Simulation summary

HSEsol gives cotunnite-type SrH2 (Pnma) a cell volume per atom of 14.3 A^3/atom. Experimentally, it has a volume of 14.93 Å³/atom (293 K, diffraction).

vdW-DF2 predicts that Bi2CdS4 (C2/m) has a cell volume per atom of 27.8 A^3/atom.

BLYP gives almandine (Fe₃Al₂Si₃O₁₂) a cell volume per atom of 10.1 A^3/atom. As measured, it has a volume of 9.51 Å³/atom (diffraction).

BLYP predicts that Heusler Rh2MnGe (Fm-3m) has a cell volume per atom of 14.7 A^3/atom.

revPBE predicts that YbAl2 (Fd-3m) has a cell volume per atom of 20.9 A^3/atom.

PBEsol gives antifluorite dilithium telluride a cell volume per atom of 22.3 A^3/atom. Experiment gives it a volume of 22.93 Å³/atom (diffraction).

revTPSS gives PbCl2-type barium dibromide a cell volume per atom of 34.2 A^3/atom. Experiment gives it a volume of 33.90 Å³/atom (diffraction).

LDA predicts that D022 VNi₃ has a cell volume per atom of 10.4 A^3/atom. Experiment gives it a volume of 11.31 Å³/atom (diffraction).

r²SCAN0 gives Sr2CdGe2OS6 (P-421m) a cell volume per atom of 24.1 A^3/atom.

HSE06 predicts that MnP-type iridium monosilicide (Pnma) has a cell volume per atom of 13.9 A^3/atom. In the lab, it shows a volume of 13.99 Å³/atom (diffraction).

HSEsol predicts that CrF₃ (chromic fluoride) (R3̄c) has a cell volume per atom of 11.9 A^3/atom.

revTPSS gives wurtzite cuprous hydride a cell volume per atom of 7.8 A^3/atom. Experimentally, CuH (P63mc) has a volume of 8.36 Å³/atom (diffraction).

revTPSS predicts that delta3-molybdenum mononitride has a cell volume per atom of 10.0 A^3/atom. As measured, it has a volume of 10.01 Å³/atom (diffraction).

BLYP gives distorted-rutile niobium(IV) oxide (I4₁/a) a cell volume per atom of 12.3 A^3/atom. Measurements on it find a volume of 11.72 Å³/atom (diffraction).

vdW-DF-cx predicts that half-Heusler MnIrSn has a cell volume per atom of 18.7 A^3/atom. Experimentally, it has a volume of 19.69 Å³/atom (diffraction).

vdW-DF3-opt2 gives orthorhombic holmium orthocobaltite a cell volume per atom of 10.1 A^3/atom. In experiments on it, the volume is 10.27 Å³/atom (diffraction).